* SiS2-type BeI2: diffusion Monte Carlo on cohesion (with LDA's fixed nodes) cohesive energy by diffusion Monte Carlo 2.72 eV per atom; vs lab value: BeI2 (phase not stated): cohesive energy = 165.6 kcal/mol (298 K)
* Ni2NaO4 in P21/m, monoclinic: r²SCAN+U theoretical band gap 0.63 eV
* ε-FeO2H in Pmn21, orthorhombic: r²SCAN+U fit to orders magnon bandwidth by the fit to orders 77 meV, Curie-Weiss temperature by the fit to orders -863 K, magnon speed by the fit to orders 28.3 km/s, mean-field Néel temperature by the fit to orders 717 K; vs lab value: FeO2H (β, I4/m): Curie-Weiss temperature = -640 K
* GaCuTh in P63mc, hexagonal: DFT-r2SCAN shear modulus 51.9 GPa, Young's modulus 133 GPa
* VRbCl3 in P63/mmc, hexagonal: HSE06+D3 theoretical band gap 4.37 eV
* RbAg2Cl3 in Cmc21: DFT-HSE06 net moment 0.00 μB/atom
* YCuTe2 in P2/m: DFT-HSE06 theoretical band gap 0.78 eV; vs lab value: YCuTe2 (low-temperature trigonal, P-3m1): band gap = 0.6 eV (ceramic)
* ThLa2BaO6 in P-3m1, trigonal, gap: HSE06, wavelength: 589, thickness: 500: DFT-r2SCAN theoretical Kane energy of the transition across the least direct gap 0.10 eV